According to DFT (LDA), MoSnS$_4$ [Cm] has a calculated E$_g$ of 0.00 eV.

At the DFT-PBEsol level, NiCuBa$_2$Ge$_6$ [Amm2] (using the Ba$_2$CuAgGe$_6$ cell parameters) shows a calculated E$_g$ of 0.00 eV.

At the AM05 level, MgBe2As2 [P-3m1] shows a calculated smallest valence-to-conduction band gap at the same k-point of 2.414 eV.

According to DFT-PBEsol, NiV$_2$Si$_2$ [P4/mbm] has a calculated E$_g$ of 0.00 eV.

According to r2SCAN+rVV10, Ag$_2$MgSiSe$_4$ [I$\bar{4}$] has a calculated E$_g$ of 1.59 eV.

At the DFT-PBEsol level, SnTiS$_2$Se$_2$ [Imm2] (using the ZrSnS$_2$Se$_2$ cell parameters) shows a calculated E$_g$ of 0.00 eV.

At the DFT-PBEsol level, ordered In$_{0.25}$Ga$_{0.25}$Al$_{0.5}$N [P$\bar{4}$2m] (under biaxial strain of +1% in the (001) plane) shows a strain energy per atom of 1.602 meV per atom and a mean in-plane normal stress in the tension-positive convention of 2.199 GPa.

At the DFT (r2SCAN) level, Pt$_3$Fe$_2$Mn [P2/m] (remark: not the ground state) shows a magnetization M of 1.93 Bohr magnetons per atom.

According to PBEsol+D3(BJ), ordered Mg$_{0.25}$Hg$_{0.125}$Zn$_{0.625}$Se [P3m1] has a calculated smallest valence-to-conduction band gap at the same k-point of 0.680 eV.

According to GFN1-xTB (tight binding), titanium disulphide [P4$_2$/mnm] (at p = 4 GPa) (remark: doubtful: it relaxed to a cell whose proportions differ from the given one's by over 8%; without LO-TO splitting) has a highest optical phonon frequency at Γ of 405 1/cm.

According to DFT-PBEsol, ordered Ba$_{0.5}$Sr$_{0.5}$TiN$_2$ [I$\bar{4}$] has a ΔH$_f$ of -1.34 eV/atom.

According to DFT (r2SCAN), Hg$_7$S$_2$Se$_3$Te$_2$ [R3m] has an atomic volume of 30.2 Å^3/atom.

According to rev-vdW-DF2, HfZr3Se6Te2 [P3m1] (-0.75% biaxial strain in the (0001) plane) has a density of states within about 0.4 eV of the Fermi energy of 0.241 states/eV per atom.

At the PET-OMAD-S (machine-learned potential) level, Al$_2$Ga$_2$N$_3$Sb [C2] shows an atomic volume of 14.3 Å^3/atom.

At the HISS level, Cu$_3$Ca$_2$Si [R$\bar{3}$m] (using the Ca$_2$Ir$_3$Si cell parameters) shows a calculated E$_g$ of 0.00 eV.

At the PET-OMat-S (machine-learned potential) level, RuAl5 [P-3m1] shows a Hill shear modulus of 37.31 GPa, a modulus of elasticity (Hill average) of 99.36 GPa, a C11 of 149.2 GPa, a C12 of 66.09 GPa, a C13 of 72.78 GPa and a C33 of 164.5 GPa.

According to DFT (r2SCAN), CoGe<sub>4</sub>Hf<sub>2</sub>TiV<sub>4</sub> [#38] (under 10 GPa pressure) has a lowest ω$_{opt}$(Γ) (< 0 if imaginary) of -38.78 1/cm.

According to hybrid DFT (HSE06), indium monoantimonide (uniaxially strained by -1% along [110]) (remark: doubtful: the k-mesh, or the interpolation on it, may be too coarse) has a calculated smallest valence-to-conduction band gap at the same k-point of 0.323 eV and an axial stress under uniaxial loading (tensile positive) of -0.728 GPa. Measurements on unstrained InSb (cubic, F-43m) find a band gap of 0.18 eV (300 K).

According to DFT-PBEsol, FeBaTeO$_6$ [P312] (remark: doubtful) has a ΔH$_f$ of -1.71 eV/atom.

At the DFT (r2SCAN) level, NaAg3ZrS4 [P-43m] shows a hole effective mass (harmonic mean over directions) of 0.773 mₑ.

At the hybrid DFT (HSE06) level, Zr$_4$Ge$_2$CN [P$\bar{3}$m1] (remark: without LO-TO splitting) shows a highest optical phonon frequency at Γ of 585 1/cm.

At the DFT-PBEsol level, Y3InAg2 [P-3m1] shows a B$_0$ of 71 GPa.

At the DFT-PBEsol level, ordered Zn$_{0.75}$Hg$_{0.25}$S$_{0.5}$Se$_{0.5}$ [R3m] (remark: without LO-TO splitting) shows a highest optical phonon frequency at Γ of 322 1/cm.

According to DFT (r2SCAN), NaErO2 [I41/amd] has an atomic volume of 13.3 Å^3/atom. In experiments on NaErO2 (C2/c), the volume is 13.45 Å³/atom (diffraction).